Calculated properties

Task: estimate the PET-OMAD-S (machine-learned potential) result for D022 NbNi3.
Answer: shear modulus (Hill average) 98.62 GPa, Young's modulus (Hill average) 256.0 GPa, elastic constant C11 305.6 GPa, elastic constant C12 176.5 GPa, elastic constant C13 155.7 GPa and elastic constant C33 315.9 GPa

Q: What does GGA-PBEsol give for Be4TeSe3 (P-43m)?
A: The shear modulus (Hill average) is 49.43 GPa, the Young's modulus (Hill average) is 121.1 GPa, the highest zone-centre vibration of the computed cell is 615.1 cm⁻¹, the energy of mixing from BeTe and BeSe in the F-43m structure is 30.34 meV/atom, the Poisson's ratio (Hill average) is 0.225 and the longitudinal speed of sound in a polycrystal is 5.519 km/s.

Task: estimate the DFT-LDA result for defect chalcopyrite ZnAl2Se4 (on the lattice of CdAl2Se4).
Answer: shear modulus (Hill average) 24.30 GPa, Young's modulus (Hill average) 58.88 GPa, elastic constant C11 55.51 GPa, elastic constant C12 18.67 GPa and elastic constant C13 26.18 GPa

Q: What does GGA-PBEsol give for antifluorite Na2Se (Fm-3m) (+3% biaxial strain in the (001) plane)?
A: The shear modulus (Hill average) is 14.36 GPa, the Young's modulus (Hill average) is 35.08 GPa, the energy relative to the unstrained cell is 7.139 meV/atom, the mean in-plane stress, positive in tension is 1.435 GPa and the Poisson's ratio (Hill average) is 0.222.

Q: What does GGA-PBEsol give for GaAl2As3 (P3m1)?
A: The shear modulus (Hill average) is 40.62 GPa, the Young's modulus (Hill average) is 102.4 GPa, the Poisson's ratio (Hill average) is 0.261, the Vickers hardness (empirical estimate) is 6.133 GPa and the longitudinal speed of sound in a polycrystal is 5.454 km/s.

Q: What does PET-OMAD-S (machine-learned potential) give for LiInO2 (I41/amd)?
A: The shear modulus (Hill average) is 65.17 GPa, the Young's modulus (Hill average) is 164.3 GPa, the elastic constant C11 is 230.2 GPa, the elastic constant C12 is 107.4 GPa, the elastic constant C13 is 76.24 GPa and the elastic constant C33 is 120.4 GPa.

Task: estimate the PET-OMAD-S (machine-learned potential) result for LiF.
Answer: shear modulus (Hill average) 56.24 GPa, Young's modulus (Hill average) 138.4 GPa, elastic constant C11 143.3 GPa, elastic constant C12 56.75 GPa, elastic constant C44 67.01 GPa and Poisson's ratio (Hill average) 0.231
In experiments on LiF (Fm-3m), the shear modulus is 49.1 GPa (298 K, ultrasonic pulse superposition), the Young's modulus is 116 GPa (cubic, polycrystal, 293 K), the C11 is 112 GPa (rocksalt), the C12 is 47.7 GPa (NaCl structure), the C44 is 63 GPa (rock-salt, single crystal, 293 K) and the Poisson's ratio is 0.225.

Q: What does PET-OMAD-S (machine-learned potential) give for L10 PtZn (P4/mmm)?
A: The shear modulus (Hill average) is 67.16 GPa, the Young's modulus (Hill average) is 179.9 GPa, the elastic constant C11 is 301.7 GPa, the elastic constant C12 is 113.5 GPa, the elastic constant C13 is 155.9 GPa and the elastic constant C33 is 230.6 GPa.